{"formula": "KNiPS4", "sg": "No. 136", "case": "(001)-plane biaxial strain: +1%", "xc": "HSEsol", "calculated smallest direct gap [eV]": 2.903}
{"formula": "Y3Sc2AlN6", "sg": "No. 156", "xc": "HSE06 hybrid DFT", "calculated smallest direct gap [eV]": 2.022}
{"formula": "2H-SnS2", "sg": "P-3m1", "case": "-1.6% biaxial strain in the (0001) plane", "xc": "PBE+D3(BJ)", "calculated smallest direct gap [eV]": 1.876, "experiment": "unstrained SnS2 (CdI2 type, P-3m1): smallest direct gap = 2.88 eV (single crystal, forbidden direct transitions, optical absorption)"}
{"formula": "InB2N3", "case": "sheet", "xc": "HSE06 hybrid DFT", "calculated smallest direct gap [eV]": 4.397}
{"formula": "spinel MgIn2O4", "sg": "Fd-3m", "xc": "B3LYP", "calculated smallest direct gap [eV]": 3.934}
{"formula": "bixbyite In2O3", "sg": "No. 206", "case": "-3% biaxial strain parallel to (001), zero out-of-plane strain", "xc": "r2SCAN meta-GGA", "calculated smallest direct gap [eV]": 1.946, "experiment": "unstrained In2O3 (cubic bixbyite, Ia-3): band gap = 2.7 eV (single crystal, photoemission)"}
{"formula": "Na3PS4", "sg": "P-421c", "case": "at 3 GPa", "xc": "DFT-LDA", "calculated smallest direct gap [eV]": 1.838}
{"formula": "W2MoO9", "sg": "No. 65", "case": "(001)-plane biaxial strain: -0.75%", "xc": "HSE06@PBE", "calculated smallest direct gap [eV]": 2.650}